Simulation summary

Within r2SCAN+rVV10, rhombohedral LiPb (R-3m, No. 166) is found to have an average volume per atom of 21.9 Å^3/atom. Measurements on LiPb (Pm-3m) find a volume of 21.84 Å³/atom (diffraction).